First-principles data

MgCdSi2P4 (space group I-4); the study of doping limits (r2SCAN, against HSE06's band edges); n-type doping limit below the CBM -0.21 eV; p-type doping limit above the VBM 0.25 eV; larger of the n-type and p-type doping limits 0.25 eV
MgTa2N4 (131) (space group Cmcm); DFT (r2SCAN); γ_surf 1.7 J m-2
Y2NiRh4B4 (space group Fmmm); DFT (r2SCAN); density 8.05 g/cm^3; decomposition energy (negative if stable) 25 meV per atom; cohesive energy (E_coh) 6.12 eV per atom; electronic density of states at the Fermi level N(E_F) 0.37 per eV per atom
alpha-dibismuth tritelluride; rev-vdW-DF2; density 7.62 g/cm^3; decomposition energy (negative if stable) -23 meV per atom; vs experiment: density 7.74 g/cm³ (hexagonal, 298 K)
Ta3SiTe6 (space group Pnma); r2SCAN+D4; modulus of rigidity (G) 25 GPa; modulus of elasticity in tension 61 GPa
oxalonitrile (space group Pbca); DFT (r2SCAN); optical dielectric constant calculated with r2SCAN 2.35
BaZn2As2 (space group P-3m1); hybrid DFT (HSE06); calculated direct gap E_g^dir 1.03 eV; calculated band gap with SOC 0.83 eV; vs experiment: BaZn2As2 (tetragonal ThCr2Si2-type (beta), I4/mmm): band gap 0.23 eV (ceramic, four-probe dc conductivity)
gallium orthoniobate (001) (space group C2/m); the study of adsorption in HSE06+D4 (starting from r2SCAN's structures); OH adsorption energy (HSE06+D4) 1.92 eV
Pb6SiO8 (space group F-43m); DFT (r2SCAN); incompressibility 37 GPa
K2In7Bi (space group P4mm); r2SCAN+rVV10; volume 31 A^3/atom
VNi6Al (space group P63/mmc); DFT (r2SCAN); incompressibility 226 GPa
Ru3Al2Ge (space group Cmmm); DFT (r2SCAN); density 8.96 g/cm^3; decomposition energy (negative if stable) -12 meV per atom; cohesive energy (E_coh) 5.59 eV per atom; electronic density of states at the Fermi level N(E_F) 0.60 per eV per atom
La2Si3O9 (space group P-1); DD-r2SCANH with spin-orbit coupling; calculated bandgap 8.1 eV
ScTi4N5 (010) (space group Immm); RPBE (remark: on (010), with the saddle 0.05 eV below the gas); dissociative adsorption barrier of gas-phase H2O (RPBE) 0.00 eV
V5Se4 (space group C2/m); DFT (r2SCAN); formation energy per atom -0.9 eV per atom
tetraindium tritelluride (space group Pnnm); HSEsol; net spin moment 0.0 Bohr magnetons per atom
Cr2SiO8 (space group P-3), (0001) surface, no spin; r2SCAN+rVV10; γ_surf 0.2 J m-2
calcite-type GaBO3 (space group R-3c); DFT (r2SCAN); volume 9 A^3/atom; vs experiment: volume 8.53 Å³/atom (100 K, diffraction)
Y3HgTe2 (space group Immm); r2SCAN+rVV10; volume 29 A^3/atom
PSBr (space group P21/c); hybrid DFT (HSE06); calculated direct gap E_g^dir 3.25 eV; calculated band gap with SOC 3.17 eV
Cu4HfTe4 (space group P-43m); r2SCAN+rVV10; density 7.15 g/cm^3; decomposition energy (negative if stable) 73 meV per atom; cohesive energy (E_coh) 4.01 eV per atom
Ba3Ti4O9 (space group C2); r2SCAN+U; highest magnetic moment on any atom 0.65 Bohr magnetons; μ_0M_s 0.00 T; FM stabilisation energy against the most favourable competing order -2 meV per magnetic atom
Sc2TaN3 (space group Pnma); DFT (r2SCAN); density 7.95 g/cm^3; decomposition energy (negative if stable) 85 meV per atom; cohesive energy (E_coh) 6.95 eV per atom; electronic density of states at the Fermi level N(E_F) 0.25 per eV per atom
TiRhAs (112) (space group Pnma); DFT (r2SCAN); γ_surf 1.6 J m-2
bismuth diselenide (31-2) (space group C2/m); r2SCAN+rVV10; γ_surf 0.5 J m-2
Ba2Lu2O5 (space group Ima2); the study of doping limits (r2SCAN, against HSE06's band edges); n-type doping limit below the CBM 0.32 eV; p-type doping limit above the VBM 0.32 eV
Ta18WGe11 (space group C2), (11-2) surface; DFT (r2SCAN); γ_surf 1.9 J m-2
SrNiIn4 (space group Cmcm); DFT (r2SCAN); surface energy weighted by Wulff facet area fractions 0.79 J m-2; proportion of the equilibrium particle surface occupied by the dominant facet type 35 %; flatness of the equilibrium crystal shape 1.03; elongation of the Wulff shape 1; sphericity Ψ of the equilibrium particle shape 0.95; formation energy of a 5 nm nanoparticle -0.249 eV per atom
RbHg(NO3)Br2 (space group P63/mmc); r2SCAN+rVV10; net spin moment 0.0 Bohr magnetons per atom
Ta2V2C3 (001) (space group C2/m); DFT (r2SCAN); γ_surf 2.4 J m-2
RbY3O5 (space group Pnma); DFT (r2SCAN); calculated bandgap 4.4 eV
CaDyNi4P4 (space group P4/mmm); DFT (r2SCAN); volume 14 A^3/atom